Simulation summary

With r²SCAN, we obtain for the (010) surface of In3GaP4 (Cm) (8.1 Å film) an EA of 3.7 eV. With GGA-PBEsol, we obtain for the (111) surface of damiaoite (PtIn2) (14.9 Å thick film) an electron work function of 4.0 eV. Calculations on monoclinic Hf6Al2CN (C2/m, #12) with GGA-PBE (remark: doubtful: it includes the strain energy of another functional's geometry) yield a ΔH_f of -0.8 eV per atom. With r2SCAN+D4, we obtain for the (110) surface of cubic BP (8.0 Å thick film) an EA of 5.1 eV. Calculations on Ti4C3N (Pm-3m) with vdW-DF yield a near-Fermi-level density of states (DOS, window half-width ≈ 0.4 eV) of 0.241 states/eV per atom. With GGA-PBEsol, we obtain for a neutral Ti vacancy (next to 4 C and 2 N) in Ti2CN (P-1) (32-atom cell, from the pure elements) an energy of formation of 6.6 eV. With HSE06@PBE, we obtain for the (001) surface of orthorhombic indium chloride (InCl) (Cmcm, #63) (9.0 Å thick film) an ionization potential (IP) of 5.6 eV. Calculations on CrB-type ZrNi with PET-OMat-S (machine-learned potential) yield an average volume per atom of 17 Å³ per atom. Experiment gives it a volume of 16.65 Å³/atom (diffraction). With PET-OMat-S (machine-learned potential), we obtain for rhombohedral intermetallic Li3Al2 (R-3m, #166) an average volume per atom of 16 Å³ per atom. Calculations on the (010) surface of orthorhombic bismuth fluoride (BiF3) (Pnma, #62) (7.2 Å thick film) with GGA-PBEsol yield a surface energy σ of 0.3 J/m². Calculations on trigonal VNbCN (P3m1, #156) with GGA-PBE yield a near-Fermi-level density of states (DOS, window half-width ≈ 0.2 eV) of 0.645 states/eV per atom and a Fermi velocity averaged over the Fermi surface of 2.823 10⁵ m/s. With GGA-PBEsol, we obtain for the (010) surface of orthorhombic ordered Ba0.2Sr0.8O (Immm, #71) (10.4 Å thick film) a surface energy σ of 0.5 J/m².